First-principles data

crystal	space group	case	method	mean atomic volume [Å^3/atom]	measured
trigonal NiSb₃O₆	P3̄	-	r2SCAN+U+rVV10	16.6	-
triclinic KCd₂MnO₈H₄	P1̄	-	r²SCAN	12.6	-
MnFe3In4O12	Pmmn	-	r2SCAN+U	11.8	-
monoclinic GaP₃N₆	P2₁/c	-	r2SCAN+rVV10	10.6	-
tetragonal strontium copper oxide SrCu₂O₃	I4₁/amd	-	r²SCAN	13.4	-
tetragonal Ga₂CoMnBaP	P4/nmm	-	r²SCAN	20.3	-
hexagonal calcium silver magnesium oxide CaAg₄MgO₄	P6₃/mmc	-	r²SCAN	13.2	-
monoclinic BiLaSbO₆	C2/c	-	r2SCAN+rVV10	13.4	-
monoclinic yttrium boride Y₃B₂	P2₁/m	-	r²SCAN	20.2	-
monoclinic ZnGeSiO₅	P2/c	-	r²SCAN	14.9	-
cubic Ti-Co-Ni compound Ti₂CoNi	Pm3̄m	-	r²SCAN	13.4	-
monoclinic NiBTe₃	C2/m	-	r2SCAN+rVV10	22.6	-
orthorhombic AuSr₃PO₂	Pmma	-	r²SCAN	21.1	-
triclinic mercury beryllium sulfide Hg₃BeS₄	P1	-	r2SCAN+rVV10	21.2	-
tetragonal cesium manganese bromide Cs₃MnBr₅	I4/mcm	-	r2SCAN+U+rVV10	38.4	volume = 39.83 Å³/atom (diffraction)
YMnCo4	F-43m	-	r²SCAN	14.0	-
hexagonal manganese aluminum boride Mn₃AlB	P6₃/mmc	-	r²SCAN	12.4	-
cubic ruthenium vanadium oxide RuV₂O₇	Pa3̄	-	r2SCAN+rVV10	15.5	-
CdGaAsO	P1	no spin	r2SCAN+rVV10	18.3	-
cubic Ga₈As₇N	F4̄3m	-	r²SCAN	21.1	-
monoclinic Cs-Au-Hg-Bi compound Cs₅Au₅HgBi₄	P2/m	-	r²SCAN	42.5	-
tetragonal calcium yttrium oxide CaY₂O₄	I4̄2d	-	r²SCAN	12.5	-
rhombohedral zinc beryllium nitride ZnBe₂N₂	R3m	-	r²SCAN	8.2	-
monoclinic Na₂Si₂O₅·10H₂O	C2	no spin	r2SCAN+rVV10	8.1	-
orthorhombic TiSbSe₃	Pnma	-	r2SCAN+rVV10	24.5	-
ZrCo2Ag	P-1	-	r²SCAN	14.9	-
hexagonal gallium aluminum oxide GaAlO₃	P6₃/mmc	-	r²SCAN	9.5	-
orthorhombic Bi₃Cs₄O₂F₁₅	Pmm2	-	r²SCAN	26.3	-
rhombohedral iron chromium vanadium oxide Fe₂CrVO₆	R3	-	r2SCAN+U	10.1	-
L12 SnPt₃	-	-	r²SCAN	16.3	volume = 16.00 Å³/atom (diffraction)
tetragonal ScCa₂AsS₂	I4/mmm	-	r2SCAN+rVV10	21.9	-
O1-NiO2	P-3m1	-	r2SCAN+rVV10	9.6	-